BaLi2O8W2 in No. 15; r²SCAN; magnetic moment: 0.00 μB/atom
PdSe2 in C2/c; r²SCAN; lattice thermal conductivity in its best direction at 300 K by the Boltzmann equation in r2SCAN: 11.47 W/(m K)
LaO4Pt2 in No. 88; r²SCAN; density: 10.70 g/cm³; energy above competing phases: -40 meV/atom; cohesive energy: 5.59 eV/atom; states at Fermi level: 0.52 per eV per atom
CaN2Sn in No. 166; HSE06; calculated band gap: 2.84 eV [measured: band gap = 2.3 eV (UV-vis diffuse reflectance)]
Al7Hf6 in No. 166, (01-12) slab; r²SCAN; surface energy: 2.02 J/m2
ReSi4Ta in No. 123, spin-orbit: if heavy; the Boltzmann equation for a metal (on r²SCAN's electron-phonon coupling, with PBEsol's spin-orbit correction); phonon-limited resistivity at 300 K in r2SCAN, with any correction for spin-orbit coupling: 24.18 μΩ cm; phonon-limited resistivity at 300 K along the best direction in r2SCAN, with any correction for spin-orbit coupling: 17.16 μΩ cm; ratio of the highest to the lowest resistivity by direction in r2SCAN, with any correction for spin-orbit coupling: 1.77; mean free path of electrons at 300 K in r2SCAN, with any correction for spin-orbit coupling: 9.4 nm; Drude lifetime of the electrons at 300 K: 14.1 fs; resistivity at 300 K of a square wire 8 nm wide in r2SCAN, with any correction for spin-orbit coupling: 23.1 μΩ cm
half-Heusler LiMgP in F-43m; r²SCAN; formation energy: -0.90 eV/atom
Ag2LaNbO9Ti2 in No. 69; r²SCANh; magnetic moment: 0.00 μB/atom
ordered In0.2Al0.8N in No. 36; r²SCAN; electronic permittivity by r2SCAN: 4.69 [measured: In0.2Al0.8N (alloy, P63mc): electronic permittivity = 4.8 (film, along c, 300 K, spectroscopic ellipsometry)]
N4Sc3Ti in No. 221, spin-orbit: if heavy; r²SCAN; resistivity at 300 K of a square wire 8 nm wide in r2SCAN, with any correction for spin-orbit coupling: 39.8 μΩ cm
w-BN in No. 186; HSE06; calculated least direct gap: 10.01 eV; density: 3.53 g/cm³; energy above competing phases: 59 meV/atom [measured: density = 3.47 g/cm³ (wurtzite, calculated from X-ray data); BN (hexagonal (layered), P63/mmc): smallest direct gap = 6.42 eV (film, 300 K, photocurrent excitation spectroscopy)]
ordered Mg0.5Cd0.5Te in No. 160; r²SCAN+rVV10; shear modulus: 13 GPa; Young's modulus: 36 GPa
ordered Mg0.5Zn0.5Se in No. 115; r²SCAN+rVV10; shear modulus: 22 GPa; Young's modulus: 58 GPa
AlRhRuTi in No. 216; r²SCAN; formation energy: -1.05 eV/atom
ordered GeSe0.875S0.125 in No. 2, (-112) slab; r²SCAN+rVV10; surface energy: 0.33 J/m2
GeO4Ti in No. 65, temperature: 300; r²SCAN+U; lattice thermal conductivity in its best direction at 300 K by the Boltzmann equation in r2SCAN+U: 32.09 W/(m K); mean lattice thermal conductivity with one isotope of each element at 300 K by the Boltzmann equation in r2SCAN+U: 22.66 W/(m K); share of the heat-carrying phonons' scattering that is by four-phonon collisions at 300 K by the Boltzmann equation in r2SCAN+U: 4.7 %; free path beyond which half of the heat is carried at 300 K by the Boltzmann equation in r2SCAN+U: 29.9 nm; lattice thermal conductivity along a at 300 K by the Boltzmann equation in r2SCAN+U: 18.90 W/(m K); lattice thermal conductivity along b at 300 K by the Boltzmann equation in r2SCAN+U: 15.80 W/(m K)